Computed values

## Hf₂ZrNbN₄ in Cmmm, orthorhombic, under uniaxial strain of -4.5% in the [001] direction
PET-OMAD-S (machine-learned potential) results
volume: 11 Å³/atom

## Al₈P₃As₅ in Amm2, orthorhombic
DFT-r2SCAN results
volume: 22 Å³/atom

## CsReS4 in I41/amd
AM05 results
volume: 36 Å³/atom

## Li₈SnO₆ in R-3, rhombohedral, (10-10) biaxial strain, ε = -2%
DFT-PBEsol results
volume: 9 Å³/atom
experiment: unstrained Li8SnO6 (R-3): volume = 8.77 Å³/atom (diffraction)

## Mg3PAs in Cmme, -2.4% uniaxial strain along [001]
DFT-PBEsol results
volume: 22 Å³/atom

## CdGa₂As₂ in Cmmm, orthorhombic, under 6 GPa pressure
r2SCAN+D3(BJ) results
volume: 19 Å³/atom

## InAl₃C₃ in P-6m2, hexagonal
DFT (LDA) results
volume: 13 Å³/atom

## NbTi₃Si₂Ge₂ in Pmmm, orthorhombic
DFT-r2SCAN results
volume: 16 Å³/atom

## AuGaPAs in Pmm2
DFT-PBEsol results
volume: 22 Å³/atom

## LaMn2Co3 in P6/mmm
MACE-MPA-0 (machine-learned potential) results
volume: 15 Å³/atom

## BP in P-6m2, hexagonal, atoms initially in the WC-type arrangement
PBE+D3(BJ) results
volume: 10 Å³/atom
experiment: BP (F-43m): volume = 11.68 Å³/atom (diffraction)

## InGa₂As₃ in P6₃mc, hexagonal
DFT-r2SCAN results
volume: 25 Å³/atom